DFT results

tetragonal Ag₂AuAl (P4/nmm) by r²SCAN → bulk resistivity times mean free path along the axis where the product is largest 12.7 ×10⁻¹⁶ Ω m²
CaSnSb2 (I4/mcm) by r2SCAN+rVV10 → electronic DOS at the Fermi energy 0.21 per eV per atom
Zr2Nb2Ru (I4/mmm) by r²SCAN → imaginary part of the interband dielectric function at 0.5 eV 99, imaginary part of the interband dielectric function at 0.75 eV 62, imaginary part of the interband dielectric function at 1 eV 39, imaginary part of the interband dielectric function at 1.25 eV 34, imaginary part of the interband dielectric function at 1.5 eV 27, imaginary part of the interband dielectric function at 2 eV 26
Na5Au3 (I4/mcm) by r²SCAN → n(Au 5d) per atom summed over filled states 9.9, EF-referenced center of mass of the occupied Au 5d partial DOS -4.14 eV
tetragonal TiFeAs (P4/nmm) by r²SCAN → mean Bader charge on titanium atoms 1.31 e, mean Bader charge on iron atoms 0.18 e, mean Bader charge on arsenic atoms -1.50 e
monoclinic gold monosulfide (C2/m) by r2SCAN+rVV10 → me* at 29° from the ab-plane normal 0.22 m_e, effective electron mass in the b direction 0.24 m_e, conduction-band effective mass at 29° from the a axis 3.0 m_e
tetragonal zinc gallium sulfide (P4̄2m) by r²SCAN → compression modulus 58 GPa
tetragonal Sc₂HfZrO (P4/mmm) by r²SCAN → closest Sc–O contact distance 2.20 Å, closest Zr–O contact distance 2.37 Å, closest Hf–Zr contact distance 3.11 Å
rhombohedral CuNbN₂ (R3̄m) by HSE06 → calculated direct band gap 1.46 eV, calculated band gap including spin-orbit coupling 1.12 eV; vs lab value: optical gap 1.3 eV (optical absorption onset)
monoclinic YMnF₇ (P2₁/c) by r2SCAN+U → n(Y 4d) per atom summed over filled states 0.9, occupied Y 4d band centre relative to the VBM -2.51 eV, n(Mn 3d) per atom summed over filled states 4.5, occupied Mn 3d band centre relative to the VBM -3.50 eV, n(F 2p) per atom summed over filled states 5.5, occupied F 2p band centre relative to the VBM -1.80 eV
trigonal LaCePt₂Sb₂ (P3m1) by r2SCAN+rVV10 → net spin moment 0.18 Bohr magnetons per atom
tetragonal MgFe₄B₄ (P4₂/n) by r²SCAN → net spin moment 0.00 Bohr magnetons per atom
Bi2PdO4 (I4cm) by HSE06 → calculated direct band gap 0.82 eV, calculated band gap including spin-orbit coupling 0.49 eV, calculated minimum direct band gap with spin-orbit coupling 0.75 eV
V2NiPd (P4/mmm) by r²SCAN → C_abs/V of a small sphere in water (400–700 nm) 10 μm²/μm³, C_abs/V of a small sphere in water (700–1350 nm) 4.5 μm²/μm³
La2Cu2O2SeS (P4mm) by r²SCAN → n(La 5d) per atom summed over filled states 1.3, occupied La 5d band centre relative to the VBM -3.95 eV, n(La 4f) per atom summed over filled states 0.2, occupied La 4f band centre relative to the VBM -2.98 eV, n(Cu 3d) per atom summed over filled states 9.8, occupied Cu 3d band centre relative to the VBM -2.09 eV
monoclinic Mo₃Ni₂Pt₄ (C2/m) by r²SCAN → n(Mo 4d) per atom summed over filled states 5.2, EF-referenced center of mass of the occupied Mo 4d partial DOS -3.05 eV, n(Ni 3d) per atom summed over filled states 8.8, EF-referenced center of mass of the occupied Ni 3d partial DOS -1.83 eV, n(Pt 5d) per atom summed over filled states 8.8, EF-referenced center of mass of the occupied Pt 5d partial DOS -4.32 eV
AgCd3(CO3)4 (C2) by r²SCAN → volume per atom 12.0 Å^3/atom
PtRhS4 (C2/m) by r2SCAN+rVV10 → reflectance dip wavelength 720 nm, R_min at the reflectivity dip 37 %
monoclinic RbMnPuSe₃ (P2₁/m) by r2SCAN+rVV10 → m*h,b 0.45 m_e
tetragonal MgIr₂B₂ (I4/mmm) by r²SCAN → n(Ir 5d) per atom summed over filled states 8.0, EF-referenced center of mass of the occupied Ir 5d partial DOS -3.48 eV, n(B 2p) per atom summed over filled states 2.6, EF-referenced center of mass of the occupied B 2p partial DOS -4.48 eV
TaNb6W3 (P21/m) by r²SCAN → E_form -0.02 eV atom⁻¹
tetragonal LaVON (P4/nmm) by r²SCAN → electronic DOS at the Fermi energy 0.39 per eV per atom
tetragonal Cs₄Mn₂PdF₁₂ (I4₁/amd) by r2SCAN+U → electric field gradient Vzz at Cs -1.26 ×10²¹ V/m², Cs-site field-gradient asymmetry parameter 0.40, Cs NQCC (absolute value) 0.105 MHz, maximum cesium nuclear quadrupole resonance (NQR) frequency 0.022 MHz, electric field gradient Vzz at Mn 2.31 ×10²¹ V/m², Mn-site field-gradient asymmetry parameter 0.52
Zn(NH3)CO3 (Pna21) by HSE06 → calculated direct band gap 5.80 eV, calculated band gap including spin-orbit coupling 5.80 eV